We ran DFT-PBEsol on Ga3BP3Sb in Amm2 and found that its volume is 20 Å³ per atom.

When CaZn5Te6 in P-31m is calculated with PET-OMat-S (machine-learned potential), the volume is 26 Å³ per atom.

When LiLa2AuO2Se2 in P-4m2 is calculated with SevenNet-0 (machine-learned potential), the volume is 20 Å³ per atom.

We ran r2SCAN-L on FrPtF6 in R-3m (-1% biaxial strain in the (0001) plane) and found that its volume is 18 Å³ per atom.

When SrSnO3 (Pnma) is measured, the volume is 13.07 Å³/atom (diffraction). We ran DFT-PBEsol on tetragonal SrSnO3 in I4/mcm and found that its volume is 13 Å³ per atom.

We ran DFT-r2SCAN on HfSeH2 in Pmn2_1 (+2% uniaxial strain along [100]) and found that its volume is 12 Å³ per atom.

We ran vdW-DF2 on Ba4SiGeTe4Se4 in Pm and found that its volume is 38 Å³ per atom.

Experimentally, NiSnF6 (R-3) has a volume of 13.18 Å³/atom (diffraction). When NiSnF6 in R-3 is calculated with DFT-r2SCAN, the volume is 13 Å³ per atom.